Calculations on MgZnHg<sub>2</sub>STe<sub>3</sub> (Pm, #6) with DFT-HSE06 yield a mean atomic volume of 30.6 Å³/atom. With DFT-HSE06, we obtain for Sr<sub>5</sub>SSe<sub>4</sub> (I4/mmm, #139) a mean atomic volume of 30.2 Å³/atom. With optPBE-vdW, we obtain for Zr<sub>2</sub>Cu<sub>3</sub>AgSi<sub>4</sub> (C222, #21) a mean atomic volume of 15.4 Å³/atom. With rVV10, we obtain for TaMoS<sub>3</sub>Te (P2/m, #10) a mean atomic volume of 21.0 Å³/atom. With DFT-PBEsol, we obtain for MgLaSi<sub>2</sub> (I4<sub>1</sub>/amd, #141) a mean atomic volume of 21.0 Å³/atom. With SevenNet-l3i5 (machine-learned potential), we obtain for CaPuO<sub>4</sub> (R-3m, #166) a mean atomic volume of 12.9 Å³/atom. With SevenNet-0+D3(BJ) (machine-learned potential), we obtain for Pt<sub>2</sub>S<sub>3</sub>Se (C2/m, #12) (remark: doubtful: it relaxed to a cell whose proportions differ from the given one's by over 8%) a mean atomic volume of 18.6 Å³/atom. Calculations on Al3GaSe3S2 (Cm) with DFT-PBEsol yield a mean atomic volume of 19.6 Å³/atom. With DFT-PBEsol, we obtain for ScTa<sub>2</sub>VRu<sub>4</sub> (P4/mmm, #123) a mean atomic volume of 14.9 Å³/atom. With DFT (LDA), we obtain for Mg<sub>2</sub>SeIBr (C2/m, #12) a mean atomic volume of 24.9 Å³/atom. With r2SCAN-L, we obtain for MgYCo4 (F-43m) a mean atomic volume of 14.3 Å³/atom. With BEEF-vdW, we obtain for Nb<sub>2</sub>Cu<sub>4</sub>AlGa (P4/mmm, #123) a mean atomic volume of 14.4 Å³/atom. Calculations on YMn2Ga4 (I4/mmm) with DFT-PBEsol yield a mean atomic volume of 15.3 Å³/atom. Calculations on Hf3TaSe4Te4 (Cm) with rev-vdW-DF2 yield a mean atomic volume of 26.7 Å³/atom. Calculations on AlInB<sub>4</sub>SbAs<sub>5</sub> (Cm, #8) with DFT-PBEsol yield a mean atomic volume of 17.7 Å³/atom. With DFT-PBEsol, we obtain for Li<sub>2</sub>SnF<sub>6</sub> (P4<sub>2</sub>/mnm, #136) a mean atomic volume of 11.4 Å³/atom. With DFT-PBEsol, we obtain for Pb<sub>2</sub>CdSn<sub>2</sub>S<sub>5</sub> (R-3m, #166) a mean atomic volume of 23.7 Å³/atom. Calculations on A15 V<sub>3</sub>Pd with DFT-PBEsol yield a mean atomic volume of 13.4 Å³/atom. Measurements on it find a volume of 14.07 Å³/atom (diffraction). With DFT-PBEsol, we obtain for Sc<sub>2</sub>Ag<sub>3</sub> (I4/mmm, #139) a mean atomic volume of 18.6 Å³/atom. With DFT-PBEsol, we obtain for CrFeCo<sub>4</sub> (P-1, #2) (remark: doubtful) a mean atomic volume of 10.2 Å³/atom. With DFT-r2SCAN, we obtain for Mg<sub>5</sub>S<sub>4</sub>Se (I4/mmm, #139) a mean atomic volume of 18.2 Å³/atom. Calculations on Nb<sub>2</sub>W<sub>4</sub>Mo<sub>3</sub> (P-3m1, #164) with PET-OMAD-S (machine-learned potential) yield a mean atomic volume of 15.9 Å³/atom. With DFT-r2SCAN, we obtain for LaNi2In (Pmma) a mean atomic volume of 19.3 Å³/atom. Calculations on Cd<sub>3</sub>Al<sub>2</sub>GaAs<sub>3</sub>Se<sub>3</sub> (Cm, #8) with DFT-HSE06 yield a mean atomic volume of 25.5 Å³/atom. With SevenNet-0+D3(BJ) (machine-learned potential), we obtain for MgBi<sub>2</sub>O<sub>4</sub> (C2/m, #12) a mean atomic volume of 14.6 Å³/atom. With DFT-r2SCAN, we obtain for In<sub>4</sub>Bi<sub>2</sub>SeS<sub>7</sub> (Cm, #8) a mean atomic volume of 26.5 Å³/atom. With optB88-vdW, we obtain for Au<sub>3</sub>SnBi<sub>2</sub> (Fmmm, #69) a mean atomic volume of 25.9 Å³/atom. With DFT-r2SCAN, we obtain for HfAu<sub>5</sub> (C2/m, #12) a mean atomic volume of 18.0 Å³/atom. Calculations on Sr<sub>2</sub>Ga<sub>3</sub> (Cmcm, #63) with SG4 yield a mean atomic volume of 27.2 Å³/atom. With DFT-HSE06, we obtain for MnCrAl<sub>2</sub>B<sub>2</sub> (C2/m, #12) a mean atomic volume of 11.1 Å³/atom. With PET-OMat-S (machine-learned potential), we obtain for Rh<sub>5</sub>Al (Cmmm, #65) a mean atomic volume of 14.0 Å³/atom. With DFT-PBEsol, we obtain for BeZnCuGaS<sub>4</sub> (I-4, #82) a mean atomic volume of 17.4 Å³/atom.